{"formula": "wurtzite silicon carbide", "xc": "CHGNet 0.3.0 (machine-learned potential)", "softest optical mode frequency at q = 0 (negative if unstable) [cm^-1]": 158.2}
{"formula": "YIn2ScN4", "sg": "P3m1, no. 156", "xc": "PET-MAD-S 1.6 (machine-learned potential)", "GH [GPa]": 38.85, "modulus of elasticity (Hill average) [GPa]": 104.8, "stiffness matrix element C11 [GPa]": 204.4, "stiffness matrix element C12 [GPa]": 113.4, "stiffness matrix element C13 [GPa]": 102.7, "stiffness matrix element C33 [GPa]": 103.2}
{"formula": "MnCdSeTe", "sg": "Cm, no. 8", "case": "uniaxial strain ∥ [100]: +0.75%", "xc": "GGA-PBEsol", "a [angstrom]": 7.453, "b-axis lattice constant [angstrom]": 4.334, "unit-cell edge length c [angstrom]": 7.529, "density [g/cm³]": 5.414, "mean nearest-neighbour distance [angstrom]": 2.557, "minimum first-shell coordination distance d_min of Cd [angstrom]": 2.646}
{"formula": "TaCaO3", "sg": "Pm-3m, no. 221", "case": "uniaxial strain ∥ [110]: +0.75%", "xc": "GGA-PBEsol", "average volume per atom [Å3/atom]": 12.7}
{"formula": "strontium aluminum tantalate", "sg": "P4/mmm, no. 123", "case": "-0.75% equibiaxial strain in (110)", "xc": "r²SCAN", "a [angstrom]": 3.926, "unit-cell edge length c [angstrom]": 7.754, "density [g/cm³]": 6.658, "mean nearest-neighbour distance [angstrom]": 2.075, "minimum first-shell coordination distance d_min of Ta [angstrom]": 1.953, "largest Ta–ligand distance in the first coordination shell [angstrom]": 1.963}
{"formula": "Ag7Au", "sg": "Pmm2, no. 25", "xc": "MACE-MPA-0 (machine-learned potential)", "E_f [eV/atom]": -0.02}
{"formula": "TaLuLa2O7", "sg": "Cmmm, no. 65", "xc": "r²SCAN", "calculated minimum direct band gap [eV]": 3.493}
{"formula": "RbAu", "sg": "Pm-3m", "case": "on the lattice of CsAu", "xc": "PBE+SOC", "harmonic mean of the directional hole effective masses [m_e]": 0.281}
{"formula": "LuCsS2", "sg": "P6_3/mmc, no. 194", "case": "+3% equibiaxial strain in (0001)", "xc": "GGA-PBEsol", "a [angstrom]": 4.072, "unit-cell edge length c [angstrom]": 15.53, "density [g/cm³]": 5.540, "mean nearest-neighbour distance [angstrom]": 2.904, "minimum first-shell coordination distance d_min of Cs [angstrom]": 3.430, "largest Cs–ligand distance in the first coordination shell [angstrom]": 3.430, "experimental value": "unstrained LuCsS2 (P63/mmc): a = 3.98 Å"}
{"formula": "Ba4Y2ScInSe10", "sg": "Cm", "xc": "optB88-vdW", "harmonic mean of the directional hole effective masses [m_e]": 0.489}
{"formula": "HfBaSiCl", "sg": "R3m, no. 160", "xc": "revTPSS", "calculated bandgap [eV]": 0.00}
{"formula": "In3As2Sb", "sg": "P3m1, no. 156", "xc": "PBE+D3(BJ)", "average volume per atom [Å3/atom]": 30.7}
{"formula": "Al3YN4", "sg": "Cm, no. 8", "xc": "GGA-PBE", "remark": "doubtful: it includes the strain energy of another functional's geometry", "E_f [eV/atom]": -1.28}
{"formula": "Al3GaP2As2", "sg": "Pm, no. 6", "case": "uniaxial strain ∥ [001]: +2.4%", "xc": "HSE06@PBE", "calculated bandgap [eV]": 1.85}
{"formula": "1T-tantalum disulfide", "sg": "P-3m1, no. 164", "xc": "PBE+D3(BJ)", "density [g/cm³]": 7.327, "mean nearest-neighbour distance [angstrom]": 2.468, "a [angstrom]": 3.330, "unit-cell edge length c [angstrom]": 5.784, "mean bond length between the Ta site and its 6 nearest neighbours [angstrom]": 2.468, "experimental value": "density = 7.1 g/cm³ (1s, pycnometry), a = 3.36, c = 5.9 Å (octahedral coordination)"}
{"formula": "FeZrSr2O6", "sg": "Fm-3m, no. 225", "xc": "GGA-PBE", "near-Fermi-level density of states (DOS, window half-width ≈ 0.2 eV) [states/eV per atom]": 0.364, "spin polarization near the Fermi level [%]": -99.98, "maximum local spin moment [Bohr magnetons]": 1.605}
{"formula": "A15 Mo3Ga", "sg": "Pm-3n", "xc": "GGA-PBE", "near-Fermi-level density of states (DOS, window half-width ≈ 0.2 eV) [states/eV per atom]": 0.460}
{"formula": "Pb2Li7", "sg": "Cmmm, no. 65", "case": "uniaxial strain ∥ [100]: +1.5%", "xc": "PET-OMat-S (machine-learned potential)", "average volume per atom [Å3/atom]": 18.7, "experimental value": "unstrained Pb2Li7 (P-3m1): volume = 18.66 Å³/atom (diffraction)"}
{"formula": "ZnSnO2", "sg": "P4mm, no. 99", "case": "P = 1 GPa", "xc": "HSE06@PBE", "calculated bandgap [eV]": 1.58}
{"formula": "ZnMgTe2", "sg": "P-4m2, no. 115", "xc": "B3LYP", "calculated minimum direct band gap [eV]": 2.862}
{"formula": "GaCuNaS3", "sg": "Imm2, no. 44", "xc": "PBEsol+D3(BJ)", "near-Fermi-level density of states (DOS, window half-width ≈ 0.2 eV) [states/eV per atom]": 0.436}
{"formula": "AlIn3P2As2", "sg": "Pmm2, no. 25", "case": "+1.5% equibiaxial strain in (001)", "xc": "HSE06@PBE", "calculated bandgap [eV]": 0.96}
{"formula": "CsRbTeI6", "sg": "F-43m", "case": "+4.5% uniaxial strain along [001], other dimensions held", "xc": "HSE", "calculated bandgap [eV]": 1.84}
{"formula": "SnPb4S2Te3", "sg": "C2/m, no. 12", "xc": "DFT-LDA", "remark": "doubtful: it includes the strain energy of another functional's geometry", "E_f [eV/atom]": -0.39}